DFT results

crystal, symmetry, method, V/N [Å³/atom], measured
HgBaSe2, "Pmc21, #26", r2SCAN0, 31.6, "volume 30.76 Å³/atom (153 K, diffraction)"
W5B21, P63/m, "r2SCAN, at 300 K with vibrations", 8.6, -